Computed values

Q: What does DFT (r2SCAN) give for LiAg₂ in P2/m?
A: The mean atomic volume is 16.4 Å3/atom.

Task: estimate the revPBE result for ordered Al₀.₂₅Ga₀.₇₅P in P4̄3m.
Answer: mean atomic volume 21.6 Å3/atom

Q: What does DFT (LDA) give for GaAlNAs in P222₁?
A: The mean atomic volume is 15.7 Å3/atom.

Task: estimate the DFT (PBEsol) result for BaNCSI in P2₁/m.
Answer: mean atomic volume 25.9 Å3/atom

Task: estimate the DFT (PBEsol) result for Ta3CN2 in Amm2.
Answer: mean atomic volume 11.5 Å3/atom

Q: What does PET-OMat-S (machine-learned potential) give for Pb₆SSe₂Te₃ in C2/m?
A: The mean atomic volume is 32.1 Å3/atom.

Q: What does DFT (r2SCAN) give for ordered Mg₀.₇₅Zn₀.₂₅S in P4̄3m?
A: The mean atomic volume is 21.8 Å3/atom.

Task: estimate the MACE-MPA-0 (machine-learned potential) result for Pb₂Si₂Ge₃C in Fmm2.
Answer: mean atomic volume 22.7 Å3/atom

Q: What does PBE+D3(BJ) give for CuSbPCl in P3m1?
A: The mean atomic volume is 20.4 Å3/atom.

Q: What does Stillinger-Weber (force field) give for ordered ZnSe₀.₅Te₀.₅ in P3m1?
A: The mean atomic volume is 25.6 Å3/atom.

Q: What does PET-MAD-S 1.6 (machine-learned potential) give for rock-salt RbBr?
A: The mean atomic volume is 41.7 Å3/atom.
Measurements on it find a volume of 40.65 Å³/atom (diffraction).

Q: What does DFT (PBEsol) give for rock-salt HfN in Fm-3m?
A: The mean atomic volume is 11.3 Å3/atom.
In experiments on it, the volume is 11.53 Å³/atom (diffraction).

Q: What does GFN1-xTB (tight binding) give for In₃GaAl₄P₆As₂ in Cm?
A: The mean atomic volume is 23.2 Å3/atom.

Q: What does DFT (PBE) give for ZrNb₃C₄ in R3̄m?
A: The mean atomic volume is 11.7 Å3/atom.

Task: estimate the MACE-MPA-0 (machine-learned potential) result for Sc₄CN₃ in Pm3̄m.
Answer: mean atomic volume 12.0 Å3/atom

Q: What does DFT (PBEsol) give for BaSrS₃ in I4₁md?
A: The mean atomic volume is 26.3 Å3/atom.

Task: estimate the DFT (PBEsol) result for CuAl₂O₄ spinel.
Answer: mean atomic volume 9.5 Å3/atom
Experiment gives CuAl2O4 (Fd-3m) a volume of 9.33 Å³/atom (diffraction).

Task: estimate the DFT (PBEsol) result for body-centered cubic Ta.
Answer: mean atomic volume 17.7 Å3/atom
As measured, Ta (Im-3m) has a volume of 18.06 Å³/atom (diffraction).

Task: estimate the WC result for HfZrNb2O8 in Pm.
Answer: mean atomic volume 11.0 Å3/atom

Task: estimate the PET-MAD-S 1.6 (machine-learned potential) result for Au3AsS3 in R3c.
Answer: mean atomic volume 22.2 Å3/atom

Q: What does SevenNet-l3i5+D3(BJ) (machine-learned potential) give for Cs3Rb5O4 in Cm?
A: The mean atomic volume is 32.9 Å3/atom.

Task: estimate the DFT (PBEsol) result for Ge₂Bi₂Te₅ in Cm.
Answer: mean atomic volume 31.3 Å3/atom

Q: What does DFT (PBE) give for Nb₃V in Fm3̄m?
A: The mean atomic volume is 17.0 Å3/atom.

Q: What does AM05 give for ordered Si₀.₅Ge₀.₁₂₅Sn₀.₃₇₅ in Pm?
A: The mean atomic volume is 25.9 Å3/atom.

Q: What does MACE-MPA-0 (machine-learned potential) give for YPtGe in F4̄3m?
A: The mean atomic volume is 22.2 Å3/atom.

Task: estimate the MACE-MPA-0 (machine-learned potential) result for Cs2LiCoF6 in R-3m.
Answer: mean atomic volume 17.4 Å3/atom

Task: estimate the DFT (LDA) result for ScH₂Cl in P6/mmm.
Answer: mean atomic volume 12.6 Å3/atom

Task: estimate the PET-OMAD-S (machine-learned potential) result for TaWGe2Si2 in C2/m.
Answer: mean atomic volume 14.6 Å3/atom

Task: estimate the EAM (force field) result for MoPt2 in Immm.
Answer: mean atomic volume 15.4 Å3/atom
Measurements on MoPt2 (Immm) find a volume of 14.77 Å³/atom (diffraction).

Task: estimate the DFT (r2SCAN) result for BaNbS₃ in P6₃/mmc.
Answer: mean atomic volume 23.7 Å3/atom

Q: What does MEAM (force field) give for 3C-SiC in F4̄3m?
A: The mean atomic volume is 10.4 Å3/atom.
In the lab, it shows a volume of 10.35 Å³/atom (diffraction).

Q: What does PET-OMAD-S (machine-learned potential) give for Au₂Ge₂Te₅ in P3̄m1?
A: The mean atomic volume is 24.7 Å3/atom.